{"compound": "α-CdSO4", "space_group": "Pmn21", "measured": "a = 6.558, b = 4.698, c = 4.719 Å (diffraction, on the paper's own axes)", "method": "r2SCANh", "a-axis lattice constant [angstrom]": 6.558, "unit-cell edge length b [angstrom]": 4.707, "c lattice constant [angstrom]": 4.735}
{"compound": "tetradymite-type Sb2Te2Se", "space_group": "R-3m", "measured": "a = 4.188, c = 29.937 Å (tetradymite type)", "method": "r2SCAN+D3", "a-axis lattice constant [angstrom]": 4.196, "c lattice constant [angstrom]": 30.472}
{"compound": "PbFeO4B", "space_group": "Pnma", "measured": "a = 7.009, b = 5.941, c = 8.334 Å (293 K, diffraction, on the paper's own axes)", "method": "PBE+U", "a-axis lattice constant [angstrom]": 7.292, "unit-cell edge length b [angstrom]": 6.090, "c lattice constant [angstrom]": 8.378}
{"compound": "intermetallic PdSn2", "space_group": "I4_1/acd", "measured": "a = 6.49, c = 24.39 Å (low-temperature, tI48)", "method": "r2SCAN+D3", "a-axis lattice constant [angstrom]": 6.495, "c lattice constant [angstrom]": 24.401}
{"compound": "beta-Ge3N4", "space_group": "P63/m", "measured": "a = 8.028, c = 3.077 Å (β)", "method": "BLYP", "a-axis lattice constant [angstrom]": 8.200, "c lattice constant [angstrom]": 3.144}
{"compound": "WB4", "space_group": "P63/mmc", "method": "PBEsol", "a-axis lattice constant [angstrom]": 2.936, "c lattice constant [angstrom]": 10.952}
{"compound": "CsErZnSe3 (cesium erbium zinc selenide)", "space_group": "Cmcm", "measured": "a = 4.117, b = 15.816, c = 10.857 Å (153 K, diffraction, on the paper's own axes)", "method": "PBEsol", "a-axis lattice constant [angstrom]": 4.075, "unit-cell edge length b [angstrom]": 15.792, "c lattice constant [angstrom]": 10.725}
{"compound": "orthorhombic holmium orthocobaltite", "measured": "a = 5.416, b = 7.375, c = 5.144 Å (diffraction, on the paper's own axes)", "method": "BLYP", "a-axis lattice constant [angstrom]": 5.555, "unit-cell edge length b [angstrom]": 7.460, "c lattice constant [angstrom]": 5.201}
{"compound": "SmCsGeSe4", "space_group": "P2_12_12_1", "measured": "a = 6.707, b = 7.067, c = 18.334 Å (298 K, diffraction, on the paper's own axes)", "method": "rVV10", "a-axis lattice constant [angstrom]": 6.827, "unit-cell edge length b [angstrom]": 7.166, "c lattice constant [angstrom]": 18.334}
{"compound": "diaspore (aluminium oxide hydroxide)", "space_group": "Pnma", "measured": "a = 9.421, b = 2.845, c = 4.401 Å (diffraction, on the paper's own axes)", "method": "BEEF-vdW", "a-axis lattice constant [angstrom]": 9.548, "unit-cell edge length b [angstrom]": 2.880, "c lattice constant [angstrom]": 4.482}
{"compound": "LiZnP", "space_group": "F-43m", "measured": "a = 5.78 Å (antifluorite type)", "method": "r2SCAN", "a-axis lattice constant [angstrom]": 5.708}
{"compound": "ilmenite nickel titanium trioxide", "measured": "a = 5.031, c = 13.788 Å (ilmenite, 298 K)", "method": "PBEsol", "a-axis lattice constant [angstrom]": 5.004, "c lattice constant [angstrom]": 13.559}
{"compound": "SrMgSnSe4", "space_group": "Fdd2", "measured": "a = 21.76, b = 21.858, c = 13.406 Å (293 K, diffraction, on the paper's own axes)", "method": "vdW-DF2", "a-axis lattice constant [angstrom]": 22.678, "unit-cell edge length b [angstrom]": 22.696, "c lattice constant [angstrom]": 13.855}
{"compound": "CdCl2-type nickelous chloride", "space_group": "R-3m", "measured": "a = 3.48 Å", "method": "r2SCAN", "a-axis lattice constant [angstrom]": 3.474, "c lattice constant [angstrom]": 18.138}
{"compound": "aluminium triiodide", "space_group": "P2_1/c", "method": "rVV10", "a-axis lattice constant [angstrom]": 9.597, "unit-cell edge length b [angstrom]": 6.004, "c lattice constant [angstrom]": 11.850, "β [°]": 107.80}
{"compound": "rock-salt strontium monosulfide", "measured": "a = 6.019 Å (diffraction)", "method": "r2SCAN", "a-axis lattice constant [angstrom]": 6.042}
{"compound": "thallium tetrathiophosphate", "space_group": "Pnma", "measured": "a = 8.733, b = 10.849, c = 8.959 Å (diffraction, on the paper's own axes)", "method": "r2SCAN0", "a-axis lattice constant [angstrom]": 8.891, "unit-cell edge length b [angstrom]": 11.015, "c lattice constant [angstrom]": 9.115}
{"compound": "dicalcium cuprate", "space_group": "Immm", "measured": "a = 3.259, b = 3.779, c = 12.239 Å (diffraction, on the paper's own axes)", "method": "revPBE+D3", "a-axis lattice constant [angstrom]": 3.219, "unit-cell edge length b [angstrom]": 3.798, "c lattice constant [angstrom]": 12.109}
{"compound": "cadmoselite (cadmium(II) selenide)", "measured": "a = 6.05 Å", "method": "PBEsol", "a-axis lattice constant [angstrom]": 4.302, "c lattice constant [angstrom]": 7.019}
{"compound": "Ga2Sn2S5", "space_group": "Pna21", "measured": "a = 12.41, b = 6.22, c = 10.88 Å (diffraction, on the paper's own axes)", "method": "HSE06", "a-axis lattice constant [angstrom]": 12.611, "unit-cell edge length b [angstrom]": 6.354, "c lattice constant [angstrom]": 10.995}
{"compound": "rutile zinc(II) fluoride", "measured": "a = 4.7, c = 3.13 Å (rutile)", "method": "BLYP", "a-axis lattice constant [angstrom]": 4.842, "c lattice constant [angstrom]": 3.198}
{"compound": "pyrite-type cobalt diselenide", "measured": "a = 5.866 Å (pyrite)", "method": "PBE+D3", "a-axis lattice constant [angstrom]": 5.772}
{"compound": "PrCOB", "space_group": "Cm", "measured": "a = 8.135, b = 16.067, c = 3.602 Å (295 K, powder XRD, on the paper's own axes)", "method": "revPBE+D3", "a-axis lattice constant [angstrom]": 8.151, "unit-cell edge length b [angstrom]": 16.056, "c lattice constant [angstrom]": 3.615, "β [°]": 101.24}
{"compound": "Ga4Pb4GeS12", "space_group": "P-42_1c", "measured": "a = 12.673, c = 6.128 Å", "method": "RPBE", "a-axis lattice constant [angstrom]": 13.248, "c lattice constant [angstrom]": 6.570}
{"compound": "C15 Ir2Sc", "measured": "a = 7.346 Å (C15 Cu2Mg type)", "method": "RPBE", "a-axis lattice constant [angstrom]": 7.443}
{"compound": "Cu3Bi6S10I", "space_group": "Pnma", "measured": "a = 17.476, b = 4.008, c = 27.391 Å (296 K, diffraction, on the paper's own axes)", "method": "r2SCAN+D4", "a-axis lattice constant [angstrom]": 17.481, "unit-cell edge length b [angstrom]": 3.982, "c lattice constant [angstrom]": 27.293}
{"compound": "AlTi2N MAX phase", "measured": "a = 2.989, c = 13.614 Å (powder)", "method": "BLYP", "a-axis lattice constant [angstrom]": 3.037, "c lattice constant [angstrom]": 13.683}
{"compound": "ZrCl4", "space_group": "P2/c", "measured": "a = 6.361, b = 7.407, c = 6.256 Å (X-ray diffraction, on the paper's own axes)", "method": "vdW-DF-cx", "a-axis lattice constant [angstrom]": 6.413, "unit-cell edge length b [angstrom]": 7.528, "c lattice constant [angstrom]": 6.212, "β [°]": 107.88}
{"compound": "alpha-tungsten(VI) chloride", "measured": "a = 6.088, c = 16.68 Å (α)", "method": "optB88-vdW", "a-axis lattice constant [angstrom]": 6.075, "c lattice constant [angstrom]": 16.681}
{"compound": "intermetallic Zr2Co", "space_group": "I4/mcm", "measured": "a = 6.367, c = 5.513 Å (CuAl2 type)", "method": "r2SCAN+rVV10", "a-axis lattice constant [angstrom]": 6.299, "c lattice constant [angstrom]": 5.568}
{"compound": "C14 zirconium dialuminide", "space_group": "P6_3/mmc", "measured": "a = 5.282, c = 8.748 Å (Zn2Mg type)", "method": "r2SCAN", "a-axis lattice constant [angstrom]": 5.280, "c lattice constant [angstrom]": 8.737}
{"compound": "gold monoselenide", "space_group": "C2/m", "measured": "a = 8.355, b = 3.663, c = 6.262 Å (X-ray diffraction, on the paper's own axes)", "method": "PBE", "a-axis lattice constant [angstrom]": 9.692, "unit-cell edge length b [angstrom]": 3.734, "c lattice constant [angstrom]": 6.423, "β [°]": 103.06}